Simulation summary

Within DFT-HSE06, GeSb2SeTe3 in R3m, #160 is found to have a calculated direct band gap of 0.642 eV.
Within DFT-PBE, GaAl2Li3O6 (010) in C2/m, #12 (12.8 Å film) is found to have a calculated direct band gap of 3.465 eV.
fergusonite lanthanum niobate in C2/c, #15 was studied in HSE06@PBE, where its calculated direct band gap equals 5.791 eV. In the lab, it shows a band gap of 4.35 eV (monoclinic fergusonite, powder, UV-vis diffuse reflectance).
InScN2 (11-20) in R-3m, #166 (6.6 Å film) was studied in DFT-PBEsol, where its calculated direct band gap equals 0.332 eV.